Simulation summary

Formula	Symmetry	Case	Theory	Computed band-gap energy [eV]	measured
B2 TaMo	-	-	revPBE	0.0	-
(010) ordered In0.5Ga0.5N surface	Cm	slab thickness = 5.0 Å	HSE06@PBE	1.6	In0.5Ga0.5N (alloy, wurtzite, P63mc): band gap 1.75 eV (film, 295 K, optical absorption)
Cu3TaSeS3	R3m	-	r²SCAN	2.0	-
anatase-type zirconium dioxide	-	-	PBE	4.0	ZrO2 (phase not stated): band gap 5.8 eV
FeB-type TiSi	Pnma	(001) surface, 12.5 Å film	WC	0.0	bulk TiSi (Pnma): band gap 0 eV (metallic, no gap)
(010) h-TiAl2 surface	-	slab thickness = 12.1 Å	PBEsol	0.0	-
NbMoW	P-3m1	-	LDA	0.0	-
TiNbO4	I-4m2	-	HSE03	0.0	-
Al3GaAs2N2	Fmm2	-	PBEsol	0.0	-
silicon	-	(001)-oriented film, roughly 10 Å in thickness, outermost Si sites occupied by Pb	optB88-vdW	0.0	-
Ge4SSeTe2	Pm	-	HSE06@PBE	0.9	-
Hg2PBr	R3m	two-dimensional structure, 2L	PBE+D3(BJ)	0.0	-